Simulation summary

At the SevenNet-l3i5 (machine-learned potential) level, CdGaNO (#29) shows a V/N of 14.0 A^3/atom.

According to rVV10, CoNiPd$_{2}$Sb$_{8}$ (#2) has a V/N of 22.9 A^3/atom.

At the r²SCAN level, GaNiYb (#62) shows a V/N of 17.4 A^3/atom.

According to r²SCAN, ordered CsAuI$_{0.75}$Br$_{2.25}$ (#38) has a V/N of 36.8 A^3/atom.

At the PET-OMat-S (machine-learned potential) level, FeNi$_{6}$Pt (#187) shows a V/N of 11.6 A^3/atom.

According to BLYP, CaRhSb$_{2}$ (#129) has a V/N of 26.5 A^3/atom.

According to GGA-PBEsol, Lu3ScHfN4 (Cm) has a V/N of 13.8 A^3/atom.

At the r²SCAN level, Sc2CuAg3 (P4mm) shows a V/N of 17.7 A^3/atom.

According to r²SCAN, Au$_{4}$Cu$_{2}$Zn$_{3}$ (#12) has a V/N of 15.0 A^3/atom.

According to r²SCAN, Ti2Ru4SnGe (P4/mmm) has a V/N of 14.6 A^3/atom.

According to PET-MAD-S 1.6 (machine-learned potential), AlB3PAs3 (Pm) has a V/N of 15.3 A^3/atom.

At the GGA-PBEsol level, MgRh$_{2}$Si$_{2}$Y (#12) shows a V/N of 16.4 A^3/atom.

According to HSE, Ca2Nb4Ir3Pt (Amm2) has a V/N of 20.6 A^3/atom.

According to r²SCAN, CoCs$_{2}$FSe$_{2}$ (#164) has a V/N of 24.4 A^3/atom.

According to r²SCAN, CuNiTi$_{4}$ (#123) has a V/N of 14.8 A^3/atom.

According to HSE, HLuOS (#11) has a V/N of 14.8 A^3/atom.

At the r²SCAN level, C$_{2}$V$_{2}$WZr (#51) shows a V/N of 12.3 A^3/atom.

According to GGA-PBEsol, Co$_{2}$NiSi$_{5}$Ta (#156) has a V/N of 13.4 A^3/atom.

At the r²SCAN level, AsCuTe$_{3}$ (#36) shows a V/N of 28.4 A^3/atom.

At the r²SCAN level, NiCuAl4 (P-3m1) shows a V/N of 13.8 A^3/atom.

At the DFT-LDA level, Ti2N2O (Cmc21) shows a V/N of 15.8 A^3/atom.

According to r²SCAN, HfP$_{2}$Sr (#160) has a V/N of 23.0 A^3/atom.

At the vdW-DF-C09 level, LaPd (#11) shows a V/N of 24.5 A^3/atom.

At the MACE-MPA-0 (machine-learned potential) level, ordered In$_{2}$SSe$_{0.5}$Te$_{1.5}$ (#44) shows a V/N of 27.5 A^3/atom.

At the HSE06+D3 level, ordered Hf$_{0.25}$Zr$_{0.25}$Ti$_{0.5}$S$_{2}$ (#12) shows a V/N of 21.2 A^3/atom.

At the r²SCAN level, In2Au4BiSb (Amm2) shows a V/N of 22.4 A^3/atom.

According to GGA-PBEsol, Fe$_{6}$Si$_{6}$Y (#191) has a V/N of 12.2 A^3/atom.

At the optB88-vdW level, BaS$_{3}$Sc$_{2}$ (#164) shows a V/N of 21.7 A^3/atom.

Experimentally, FeSi2 (P4/mmm) has a volume of 12.88 Å³/atom (diffraction). According to MACE-MPA-0 (machine-learned potential), linzhiite (iron disilicide) has a V/N of 12.6 A^3/atom.

At the HSE level, CuMoRu$_{5}$W (#38) shows a V/N of 13.6 A^3/atom.

According to HSE, AlCu$_{2}$S$_{3}$ (#8) has a V/N of 18.4 A^3/atom.

At the PET-MAD-S 1.6+D3(BJ) (machine-learned potential) level, CdSe$_{2}$Sn (#160) shows a V/N of 29.9 A^3/atom.